ZrTi2N2O (110) in I4mm, #107, 6.6 Å slab; revPBE; average DOS within approximately ±0.2 eV of the Fermi level: 0.411 states/eV per atom
metallic silver (0001) in R-3m, #166, 14.6 Å slab; rev-vdW-DF2; electron work function: 4.67 eV; vs experimental value: Ag (Fm-3m): work function 4.26 eV (flagged relatively uncertain, photoemission)
BN in P-6m2, sheet, 4 layers; HSE; calculated VBM–CBM gap: 5.70 eV; vs experimental value: BN (P-6m2): optical gap 5.83 eV (film, 1 layer, UV-vis absorption)
CaZn2AsSb in P3m1; PW91 (remark: doubtful: it includes the strain energy of another functional's geometry); formation energy per atom: -0.54 eV/atom
silver orthovanadate in P-1, #2, F at the O position (F(O)) (3-fold site), site fraction 1/16; r²SCAN; unit cell dimension a: 4.999 angstrom; unit-cell parameter b: 5.614 angstrom; lattice constant c: 9.660 angstrom; avg. dopant–NN distance: 1.829 angstrom; ΔV_atom/V_atom: 1.424 %
TlBiSeTe (11-20) in R3m, #160, 4.4 Å slab; optB88-vdW (remark: doubtful: it includes the strain energy of another functional's geometry); surface formation energy: 0.35 J m⁻²
Fe2P-type Pt2Ge; GGA-PBEsol; mean atomic volume: 15.2 A^3/atom
TaNb3N4 in C2, #5; GGA-PBE; crystal density: 9.777 g/cm^3; mean nearest-neighbour distance: 2.223 angstrom; unit cell dimension a: 4.119 angstrom; unit-cell parameter b: 10.32 angstrom; lattice constant c: 4.119 angstrom; angle between the a and c axes of the conventional cell: 90.03 degrees